First-principles data

Within r2SCAN+rVV10, RhBa6P2 (C2/m, #12) is found to have a mean atomic volume of 47 Å³/atom.
Within r2SCAN+rVV10, La4C2S (C2/m, #12) is found to have a mean atomic volume of 26 Å³/atom.
NbCa5N4F2 (Amm2, #38) was studied in r2SCAN, where its mean atomic volume equals 16 Å³/atom.
yttrium monochloride (YCl) (R-3m, #166) was studied in r2SCAN+rVV10, where its mean atomic volume equals 28 Å³/atom.
Cu2AgCsBr6 (P-1, #2) was studied in r2SCAN+rVV10, where its mean atomic volume equals 30 Å³/atom.
Within r2SCAN, CrCo3S4 (Cm, #8) is found to have a mean atomic volume of 18 Å³/atom.
Th2CH (P3m1) was studied in r2SCAN, where its mean atomic volume equals 19 Å³/atom.
Within r2SCAN, Ga3MgBa4 (Pmm2, #25) is found to have a mean atomic volume of 37 Å³/atom.
Within revTPSS, rhombohedral antimony (R-3m, #166) is found to have a mean atomic volume of 30 Å³/atom. As measured, it has a volume of 30.21 Å³/atom (299 K, diffraction).
AlCa5 (C2/m, #12) was studied in r2SCAN, where its mean atomic volume equals 37 Å³/atom.
Within r2SCAN+U, ZnCuK2F6 (P4/mbm, #127) is found to have a mean atomic volume of 13 Å³/atom.
Within r2SCAN+rVV10, Np2Tl3LiSe6 (C2/m, #12) is found to have a mean atomic volume of 28 Å³/atom.
β-ferrous selenide (P4/nmm, #129) was studied in HSE06+D3 (remark: D3 may have made this false; it relaxed far from the starting structure), where its mean atomic volume equals 20 Å³/atom. Measurements on FeSe (P4/nmm) find a volume of 19.68 Å³/atom (293 K, diffraction).